crystal  space group  case  lab value  method  remark  result
W6Ni7  R-3m  (10-11) surface, 12.1 Å film  -  hybrid DFT (HSE06)  -  computed band gap E_g 0.0 eV
hexagonal AlAuHf  No. 187  neutral point defect Au_Hf, 36-atom cell  -  DFT-LDA  -  DOS near E_F (about ±0.4 eV) 0.521 states/eV per atom
Mg2Ga2Al3  C2/m  (100) surface, 9.5 Å film  -  DFT-LDA  -  work function φ 4.2 eV
YLuO3  R-3  (0001) surface, 9.9 Å film  -  r²SCAN+SOC  -  E_vac − E_CBM 0.8 eV
Ta3V2S8  C2/m  -  -  AM05  -  total magnetic moment per atom 0.2 μ_B/atom
tetragonal Al2PSb  No. 122  -  -  SevenNet-0 (machine-learned potential)  -  energy of mixing ΔE_mix (reference states: AlP and AlSb, both in space group P42/mnm) 69.59 meV per atom
cubic CdDy  No. 221  (110) slab, 5.3 Å film  -  DFT (PBEsol)  doubtful  DOS near E_F (about ±0.2 eV) 4.406 states/eV per atom
hexagonal CuMgP  No. 189  -  -  DFT (r2SCAN)  -  DOS near E_F (about ±0.2 eV) 0.013 states/eV per atom
Li3AlGa2O6  C2/m  Ni substituting for Li (site 2 of 2), 1 in 12  -  HSE12s  doubtful  computed width of the largest electronic gap close to E_F 2.479 eV
monoclinic AlNaSe2  No. 12  (001) slab, 11.3 Å film  -  hybrid DFT (HSE06)  -  surface energy per unit area 0.4 J m-2
trigonal Al5GaN3P3  No. 156  point defect Te_P (next to 4 Al), 1 in 12  -  DFT (r2SCAN)  doubtful  energy of substitution 2.1 eV
RuSnSe  P21/c  -  -  r²SCAN+SOC  doubtful: it includes the strain energy of another functional's geometry  formation energy -0.3 eV atom⁻¹
Sn2GeS2Se4  P3m1  Ga substituting for Sn (next to 3 S and 3 Se), 1 in 8  -  DFT-LDA  -  energy of substitution 0.4 eV
monoclinic Na2Se3Zr  No. 12  (010) slab, 17.9 Å film  -  mBEEF  -  ionisation energy 6.1 eV
F6K2NaSc  -  (100) slab, about 12 Å thick, with H for the outermost F  -  hybrid DFT (HSE06)  -  E_vac − E_CBM 1.3 eV
orthorhombic GaLa3Zn2  No. 65  neutral point defect La_Zn, 24-atom cell, from the pure elements  -  PET-MAD-S 1.6 (machine-learned potential)  -  formation energy E_f 0.9 eV
Fe4GaAl5  P4/mmm  -  -  DFT (PBEsol)  -  DOS near E_F (about ±0.4 eV) 0.831 states/eV per atom; degree of spin polarisation around E_F -35.41 %; maximum site-projected spin moment 0.765 μB
InAlS2  C2  -  -  DFT (PBEsol)  -  formation energy -0.8 eV atom⁻¹
rhombohedral N2ScZr  No. 166  point defect As_N, 1 in 14  -  DFT (r2SCAN)  -  DOS near E_F (about ±0.4 eV) 0.240 states/eV per atom
CsRbMg2Sb2  P4mm  neutral Cs vacancy, 24-atom cell, from the pure elements  -  vdW-DF3-opt2  -  formation energy E_f 1.9 eV
monoclinic HfSe4Te  No. 10  2D sheet, 1 layer  -  r²SCAN+D3(BJ)  -  harmonic mean of the directional hole effective masses 0.278 mₑ
Cd2HgZn2Se5  R3m  (11-20) surface, 6.3 Å film  -  r²SCAN+D4  -  computed direct gap E_g,dir 1.733 eV
trigonal Hf2S3Se5Sn2  No. 156  point defect Bi_Se (site 3 of 5), 1 in 15  -  DD-PBE0  doubtful  M_tot per cell 0.000 μB; maximum site-projected spin moment 0.000 μB
Sr2NH  Fd-3m  -  -  PET-OMAD-S (machine-learned potential)  -  formation energy -0.7 eV atom⁻¹
Y3Fe4Ga4  I-43m  (001) surface, 10.9 Å film  -  DFT (r2SCAN)  -  computed band gap E_g 0.0 eV
monoclinic NbO4Zr  No. 12  (001) slab, 19.2 Å film  -  DFT-LDA  doubtful: a missing or small moment may come from starting with too little spin, or none  computed band gap E_g 0.0 eV
hexagonal BiPt2Sn  No. 187  neutral point defect Bi_Pt, 32-atom cell  -  DFT (r2SCAN)  -  DOS near E_F (about ±0.4 eV) 0.411 states/eV per atom
C14 Mg2Lu  P63/mmc  (10-10) surface, 15.4 Å film  -  DFT (PBEsol)  -  work function φ 3.5 eV
rhombohedral BiBr6KNa2  No. 146  neutral point defect K_i, 30-atom cell  -  DFT (r2SCAN)  -  M_tot per cell 1 μB; maximum site-projected spin moment 0.437 μB
monoclinic Ag2GeS3  No. 14  -  Ag2GeS3 (Cmc21): volume = 22.06 Å³/atom (diffraction)  DFT (r2SCAN)  -  V/N 22 Å³ per atom
rhombohedral C3LuNY7  No. 160  -  -  DFT (r2SCAN)  -  DOS near E_F (about ±0.4 eV) 0.669 states/eV per atom; energy of mixing ΔE_mix (reference states: Y8C3N and Lu8C3N, both in space group R-3m) 0.251 meV per atom
cubic Ni2SnTi  No. 225  (110) slab, 8.5 Å film  bulk Ni2SnTi (Heusler, Fm-3m): band gap = 0 eV (a metal, no gap)  WC  -  computed band gap E_g 0.0 eV